In3Al2P2As3 (space group Imm2), [100], [001] shear strain component = +3% by r2SCAN (remark: without LO-TO splitting) → maximum zone-center phonon frequency (no LO-TO splitting) 400 cm-1
ordered In0.2Ga0.8P (space group R3m), under uniaxial strain of -1% in the [0001] direction by PBEsol (remark: without LO-TO splitting) → maximum zone-center phonon frequency (no LO-TO splitting) 386 cm-1
In2BiSbTe4 (space group P2/m) by PET-OMAD-S (machine-learned potential) (remark: without LO-TO splitting) → maximum zone-center phonon frequency (no LO-TO splitting) 122 cm-1
La4Ag3Zn (space group P4/mmm), at 8 GPa by PBEsol (remark: without LO-TO splitting) → maximum zone-center phonon frequency (no LO-TO splitting) 148 cm-1
ordered Si0.5Sn0.5 (space group P63mc) by r2SCAN (remark: without LO-TO splitting) → maximum zone-center phonon frequency (no LO-TO splitting) 353 cm-1
ScHfSnN (space group P-3m1) by HSE06 (remark: without LO-TO splitting) → maximum zone-center phonon frequency (no LO-TO splitting) 533 cm-1
Mg2Hg2SSe3 (space group P3m1) by HSE06 (remark: without LO-TO splitting) → maximum zone-center phonon frequency (no LO-TO splitting) 350 cm-1
In5NP3As (space group Imm2) by r2SCAN (remark: without LO-TO splitting) → maximum zone-center phonon frequency (no LO-TO splitting) 400 cm-1
ordered Sn0.75Si0.25O2 (space group P-4m2), under 2.5 GPa pressure by r2SCAN (remark: without LO-TO splitting) → maximum zone-center phonon frequency (no LO-TO splitting) 863 cm-1
V2Co (space group I4/mcm) by PET-OMat-S (machine-learned potential) (remark: without LO-TO splitting) → maximum zone-center phonon frequency (no LO-TO splitting) 374 cm-1
RbBiSeTe (space group R3m) by PBEsol (remark: without LO-TO splitting) → maximum zone-center phonon frequency (no LO-TO splitting) 143 cm-1
AgHg2AlTe4 (space group I-42m), under 1.5 GPa pressure by PET-OMat-S (machine-learned potential) (remark: without LO-TO splitting) → maximum zone-center phonon frequency (no LO-TO splitting) 298 cm-1
Co2NbSi2 (space group I4/mmm), +0.8% biaxial strain in the (100) plane by r2SCAN (remark: without LO-TO splitting) → maximum zone-center phonon frequency (no LO-TO splitting) 546 cm-1
BS (space group Fmm2), in the BSe lattice by HSE06+D3 (remark: without LO-TO splitting) → maximum zone-center phonon frequency (no LO-TO splitting) 991 cm-1 [experiment: unstrained BS (rhombohedral, gamma-GaS type, R-3m): highest zone-centre phonon = 1047 cm⁻¹ (powder, 300 K, Raman spectroscopy)]
Ag2RuBr6 (space group Fm-3m) by PBEsol (remark: not the ground state; without LO-TO splitting) → maximum zone-center phonon frequency (no LO-TO splitting) 268 cm-1
HfSn2 (space group Cmcm), biaxial ε_∥ = -2.25%, (001) plane by HISS (remark: without LO-TO splitting) → maximum zone-center phonon frequency (no LO-TO splitting) 190 cm-1
Nb3Au (space group Pm-3n), +1.5% biaxial strain in the (111) plane by HSE06 (remark: without LO-TO splitting) → maximum zone-center phonon frequency (no LO-TO splitting) 195 cm-1
CaAuAs (space group P-6m2), +4.5% uniaxial strain along [1-100], other dimensions held by HSE06 (remark: without LO-TO splitting) → maximum zone-center phonon frequency (no LO-TO splitting) 153 cm-1
MgZnNa2F6 (space group Fm-3m) by r2SCAN (remark: without LO-TO splitting) → maximum zone-center phonon frequency (no LO-TO splitting) 579 cm-1
Ba2MgP2 (space group Cmc21) by r2SCAN (remark: without LO-TO splitting) → maximum zone-center phonon frequency (no LO-TO splitting) 283 cm-1
VIrPd (space group P63/mmc) by r2SCAN (remark: without LO-TO splitting) → maximum zone-center phonon frequency (no LO-TO splitting) 262 cm-1
TaTiSiC3 (space group P3m1) by PET-OMat-S (machine-learned potential) (remark: without LO-TO splitting) → maximum zone-center phonon frequency (no LO-TO splitting) 687 cm-1
D019 Ni3In, under uniaxial strain of -2.4% in the [1-100] direction by PBEsol (remark: without LO-TO splitting) → maximum zone-center phonon frequency (no LO-TO splitting) 275 cm-1
Al2B2P3As (space group P3m1), +3% shear strain between [0001] and [11-20] by PBEsol (remark: without LO-TO splitting) → maximum zone-center phonon frequency (no LO-TO splitting) 711 cm-1